First-principles data

cubic perovskite lead(II) titanate, Pmmm prior to relaxation
functional: SevenNet-l3i5 (machine-learned potential)
energy of formation: -2.29 eV/atom
measured: PbTiO3 (distorted CaTiO3 type, P4mm): formation enthalpy = -286.5 kcal/mol (298 K)

AgPb3 (I4/mmm), biaxial ε_∥ = -1.5%, (100) plane
functional: PET-OMat-S (machine-learned potential)
energy relative to the unstrained cell: 0.226 meV/atom
mean in-plane stress, positive in tension: -0.053 GPa

B2 lithium chloride
functional: r2SCAN+D3(BJ)
remark: doubtful
energy relative to the I4/mmm structure: 234.7 meV/atom

Gd2LaNi9 (R-3m)
functional: PBE+U
energy of formation: -0.35 eV/atom

AlGa5N6 (Cm), biaxial ε_∥ = +3%, (001) plane
functional: PBE+D3(BJ)
mean electron mass: 0.16 m_e

S5Ta2 (Cmmm)
functional: MACE-MPA-0 (machine-learned potential)
remark: without LO-TO splitting
top optical phonon: 362 cm-1

S4SnTi (P-3m1)
functional: GW (G0W0 from PBE)
theoretical smallest direct gap: 1.585 eV

Nb2O6PbSn (P4/mmm)
functional: WC
density of states within about 0.2 eV of the Fermi level: 0.411 states/eV per atom

otavite (CdCO3) (R-3c), +1.5% biaxial strain in the (10-10) plane, other dimensions held
functional: DFT (PBE)
theoretical smallest direct gap: 3.391 eV

SnSi5Ge6 (C2), +2% uniaxial strain along [010]
functional: DFT (PBEsol)
volume: 22.6 Å³/atom

Be12V (I4/mmm), biaxial ε_∥ = +1%, (001) plane
functional: LDA (VWN)
net moment: 0.02 μB/atom

AlGaIn2N4 (P3m1)
functional: DFT (PBE)
mean electron mass: 0.10 m_e

gallium mononitride (GaN)
functional: MS2
volume: 11.8 Å³/atom
measured: volume = 11.52 Å³/atom (diffraction)

orthorhombic perovskite calcium ruthenium trioxide, -1.6% uniaxial deformation along [100]
functional: CHGNet 0.3.0 (machine-learned potential)
energy relative to the unstrained cell: 0.947 meV/atom
uniaxial stress, positive in tension: -1.633 GPa

zinc monoselenide (ZnSe)
functional: GW (G0W0 from PBE)
theoretical smallest direct gap: 2.292 eV
measured: band gap = 2.58 eV (298 K)

MoReS2Se2, two-dimensional (2D) nanosheet, uniaxial ΔL/L_0 = +4.5% along the in-plane direction orthogonal to a shortest lattice vector
functional: rSCAN
remark: doubtful
work function: 5.08 eV

Co6TaW (P-6m2)
functional: DFT (PBEsol)
density of states within about 0.2 eV of the Fermi level: 0.948 states/eV per atom

O6PbRu2Sr (P4/mmm), at p = 2 GPa
functional: DFT (LDA)
density of states within about 0.2 eV of the Fermi level: 0.936 states/eV per atom

ordered GaTe0.5Se0.5 (P-6m2), P-6m2 ordering, 5% unlike pairs
functional: vdW-DF-C09
remark: doubtful: it includes the strain energy of another functional's geometry
energy of formation: -0.42 eV/atom

SrZn2PAs (P3m1)
functional: DFT (LDA)
energy of formation: -0.69 eV/atom

ordered Ge0.875Sn0.125 (P3m1)
functional: GFN1-xTB (tight binding)
lowest optical phonon at the zone centre (negative if imaginary): 32.84 cm⁻¹

ordered HgS0.25Se0.75 (P3m1), biaxial ε_∥ = +1.2%, (0001) plane
functional: DFT (r2SCAN)
energy relative to the unstrained cell: 2.072 meV/atom
mean in-plane stress, positive in tension: 0.979 GPa

AlN2OTa (Fmmm)
functional: optB88-vdW
volume: 12.2 Å³/atom

MnFePt6 (Fm-3m)
functional: DFT (r2SCAN)
remark: doubtful
density of states within about 0.2 eV of the Fermi level: 0.679 states/eV per atom